SrMg2PtGe (I4mm) was studied in PET-OMat-S (machine-learned potential), where its elastic stiffness c44 equals 20.22 GPa, its ν_H equals 0.321, its v_L (polycrystal) equals 3.859 km s⁻¹, its v_t (polycrystal) equals 1.982 km s⁻¹ and its elastic Debye temperature θ_D equals 232.4 K.
Within AM05, In10PN (P2/m, monoclinic) (fixed Y10PN cell) is found to have a density of states within about 0.4 eV of the Fermi energy of 0.462 states/eV per atom.
Within GGA-PBEsol, Mg2Ti3 (R-3m, rhombohedral) (ε_biax = -1.6% in the (0001) plane) is found to have a density of states within about 0.2 eV of the Fermi energy of 1.267 states/eV per atom, a spin polarization ratio near the Fermi energy of 0.56 %, a largest on-site spin moment of 0.762 μ_B, a total energy per atom referenced to zero strain of 4.502 meV atom⁻¹ and a mean in-plane stress (negative in compression) of -2.565 GPa.
Within HSE, BaAu3Si (R3m) (remark: doubtful: it includes the strain energy of another functional's geometry) is found to have an E − E(I4mm) of -21.61 meV atom⁻¹.
V2S5 (C2/c, monoclinic) (fixed Ta2S5 cell) was studied in PBEsol+DMFT, where its largest paramagnetic-state d-shell local moment at long times equals 0.102 μ_B, its maximum instantaneous local moment of a d shell equals 1.771 μ_B and its quasiparticle mass enhancement factor m*/m_b equals 1.185.
Within HSE, KAg2PS4 (I-42m) is found to have a volume of 23.2 Å³ per atom. In experiments on KAg2PS4 (I-42m), the volume is 22.56 Å³/atom (diffraction).
Within GGA-PBEsol, Zn2CdCaTe4 (P-4m2, tetragonal) is found to have a m_e* of 0.12 m0.
BaMgSiSn2 (I-4m2, tetragonal) was studied in MS2, where its volume equals 28.2 Å³ per atom.
cubic Sr2Si was studied in r²SCAN, where its unit-cell parameter a equals 7.631 angstrom, its density equals 3.040 g/cm³ and its mean NN distance equals 3.304 angstrom.
Within HSE, ScGeNO2 (Imma) is found to have a calculated direct band gap of 2.511 eV.
PdCu3 (Pmm2) was studied in r²SCAN, where its unit-cell parameter a equals 2.710 angstrom, its length of lattice vector b equals 4.212 angstrom, its unit cell dimension c equals 4.369 angstrom, its density equals 9.890 g/cm³ and its mean NN distance equals 2.548 angstrom.
PtTaSe3Te (Cm, monoclinic) (ε_biax = -3.6% in the (100) plane) was studied in rVV10, where its total energy per atom referenced to zero strain equals 23.20 meV atom⁻¹ and its mean in-plane stress (negative in compression) equals -4.375 GPa.